DFT results

Formula, Symmetry, System, experiment, Functional, Remark, Volume [Å³ per atom]
beryllium mercury sulfide (BeHg3S4), "P-43m, #215", 1 GPa, -, LDA, -, 21.1
barium copper germanide (BaCuGe2), "R-3m, #166", -, -, BLYP, -, 25.3
lanthanum oxytelluride, "I4/mmm, #139", -, volume = 22.26 Å³/atom (diffraction), MACE-MPA-0 (machine-learned potential), -, 22.2
VMoNi8, P4/m, -1.6% uniaxial strain along [100], -, HSE06, -, 11.0
CrRu2MoN4, P-3m1, -, -, SevenNet-0 (machine-learned potential), -, 9.5
tetragonal InTe, I4/mcm, -0.8% biaxial strain in the (100) plane, unstrained InTe (Fm-3m): volume = 29.22 Å³/atom (diffraction), r²SCAN+SOC, -, 33.0
Mo2 S3 Se3 W1, "Cm, #8", -, -, r²SCAN+D3(BJ), -, 19.3
barium strontium oxide (Ba2SrO3), "Immm, #71", "ordered, space group Imm2", -, r2SCAN, -, 19.9
barium aluminum zirconium oxide (BaAl2ZrO6), "P2_1/c, #14", 2.5 GPa, -, PET-OMat-S (machine-learned potential), -, 13.7
Ge1 Pd2 Si1 V2, "Pmc2_1, #26", -, -, HSE06, doubtful, 15.0
Ag3ReF7, Cm, -, -, PBEsol, -, 14.9
titanium palladium oxide (TiPd2O6), "P-31m, #162", -, -, MACE-MPA-0+D3(BJ) (machine-learned potential), -, 10.6
TaAg intermetallic, "P4/mmm, #123", -, -, PBEsol, -, 16.9
ZrIr3Ge4, Pm, -, -, PBEsol, -, 16.4
MgZn3S2Se2, Pmm2, -, -, HSE06, -, 22.2
Al2 As5 B4 N1, "Cm, #8", -, -, r2SCAN, -, 15.1
Co1 O2 S2 Sr2 Zn1, "P3m1, #156", -, -, r2SCAN, -, 18.9
TiW5Al2 intermetallic, "P-4m2, #115", -, -, r2SCAN, -, 15.4
AlO, Imm2, -3% biaxial strain in the (010) plane, -, PBEsol, -, 14.2
beryllium oxide, "P4_2/mnm, #136", -1% strain applied along the [100] axis, unstrained BeO (P42/mnm): volume = 6.97 Å³/atom (diffraction), Tersoff (force field), -, 7.9
In, I4/mmm, +3% uniaxial strain along [001], unstrained In (I4/mmm): volume = 26.02 Å³/atom (diffraction), r2SCAN, -, 26.6
As1 In4 N1 P2, "Pm, #6", -1% (100) biaxial strain, -, PET-OMat-S (machine-learned potential), -, 23.8
titanium aluminum carbide (Ti5Al2C3), "R-3m, #166", +2% (11-20) biaxial strain, -, SevenNet-l3i5 (machine-learned potential), -, 13.7
rhodium platinum silicide (Rh4PtSi2), "R-3m, #166", -, -, PBEsol, -, 14.1